Simulation summary

According to r²SCAN, BaAg4 (space group C2/m) has an atomic volume of 25.0 Å3/atom.
At the r²SCAN level, uranium trisilicide (USi3) (space group Pm-3m, cubic) shows an atomic volume of 16.3 Å3/atom. Experiment gives it a volume of 16.36 Å³/atom (diffraction).
According to r²SCAN+rVV10, SnHgTl2Se4 (space group I-42m, tetragonal) has an atomic volume of 28.0 Å3/atom.
At the r²SCAN level, Al36CoTi36Zr35 (space group R-3m, rhombohedral) shows an atomic volume of 18.4 Å3/atom.